1. Eu in Im3̄m, no. 229: RPBE longitudinal speed of sound 2.03 km/s, transverse speed of sound 1.20 km/s, Debye temperature 106 K; vs measured: Eu (phase not stated): Debye temperature = 118 K (low-temperature limit (0 K))
2. Cs₂ZnGe₃S₈ in P2₁/c, no. 14: HSE (remark: it relaxed far from the starting structure) volume 30.2 Å³/atom; vs measured: volume = 27.55 Å³/atom (293 K, diffraction)
3. VCo3 in P63/mmc: BLYP spin moment of V 0.00 μB, spin moment of Co 0.00 μB
4. rock-salt BaO in Fm3̄m, no. 225: revPBE elastic constant C33 102 GPa, elastic constant C44 36.0 GPa, elastic constant C66 36.0 GPa; vs measured: C44 = 34 GPa (single crystal, single-crystal ultrasonics)
5. akimotoite (MgSiO₃): PBE+D3 formation energy -2.80 eV/atom; vs measured: formation enthalpy = -1486.6 kJ/mol (ilmenite, 298.15 K)
6. tetragonal TlS in I4/mcm, no. 140: LAK formation energy -0.33 eV/atom; vs measured: formation enthalpy = -52.72 kJ/mol (298 K)
7. H-phase Ti₂AlN: GGA-PBEsol lattice constant a 2.963 Å, lattice constant c 13.533 Å; vs measured: a = 2.98, c = 13.61 Å (MAX phase)
8. Be in P6₃/mmc, no. 194: revPBE+D3 bulk modulus 140 GPa; vs measured: bulk modulus = 115 GPa (polycrystal, grade I-701-H)
9. A15 Cr₃Ir: optB88-vdW lattice constant a 4.665 Å; vs measured: a = 4.685 Å (A15)
10. galena (PbS) in Fm3̄m, no. 225: HSEsol bulk modulus 64 GPa; vs measured: bulk modulus = 58.6 GPa (galena, single crystal, 298 K, adiabatic)
11. BaMn₂Sb₂ in I4/mmm, no. 139: PBE0 Debye temperature 204 K; vs measured: Debye temperature = 207 K (tetragonal ThCr2Si2-type, calorimetric, PPMS calorimetry)
12. zinc-blende GaAs: revPBE+D3 calculated band gap 0.62 eV; vs measured: band gap = 1.42 eV (zincblende, 298 K)
13. KPb₂Cl₅ in P2₁/c, no. 14: r²SCAN (remark: it relaxed far from the starting structure; the highest polar mode's) TO phonon at Γ 215 cm⁻¹
14. cubic Cu₃N: PBE0 (remark: without LO-TO splitting) highest zone-center phonon frequency 661 cm-1; vs measured: Cu3N (cubic anti-ReO3, Pm-3m): highest zone-centre phonon = 629.1 cm⁻¹ (film, FTIR reflectivity and transmissivity)
15. calcite-type CdCO₃: vdW-DF3-opt2, Reuss's bound, as under hydrostatic pressure bulk modulus 94 GPa; vs measured: bulk modulus = 97 GPa
16. BaSn₂S₅ in Pccn, no. 56: r2SCANh calculated band gap 2.64 eV; vs measured: BaSn2S5 (orthorhombic): band gap = 2.35 eV (single crystal, approximate value)
17. antifluorite Na2S in Fm-3m: SCAN lattice constant a 6.466 Å; vs measured: a = 6.539 Å (antifluorite)
18. Y₂Mo₄O₁₅ in P2₁/c, no. 14: HSEsol calculated band gap 4.92 eV; vs measured: band gap = 3.5 eV (monoclinic, powder, UV-vis diffuse reflectance)
19. L21 Ni₂NbSn: revPBE longitudinal speed of sound 4.82 km/s, transverse speed of sound 1.96 km/s, Debye temperature 254 K; vs measured: Debye temperature = 208 K (Heusler)
20. Tl2Ba2CaCu2O8 in I4/mmm: LAK lattice constant a 3.907 Å, lattice constant c 30.265 Å; vs measured: a = 3.85, c = 29.31 Å (2212)
21. NaVSi₂O₆ in C2/c, no. 15: vdW-DF-cx spin moment of V 1.48 μB
22. rhombohedral SbI₃: r²SCAN formation energy -0.39 eV/atom; vs measured: formation enthalpy = -100.4 kJ/mol (298 K)
23. Ca₁₂Al₁₄O₃₃ in I4̄, no. 82: r2SCAN+D3 lattice constant a 11.964 Å, lattice constant c 11.867 Å
24. orthorhombic NiSi in Pnma, no. 62: vdW-DF2 volume 13.3 Å³/atom; vs measured: volume = 12.09 Å³/atom (diffraction)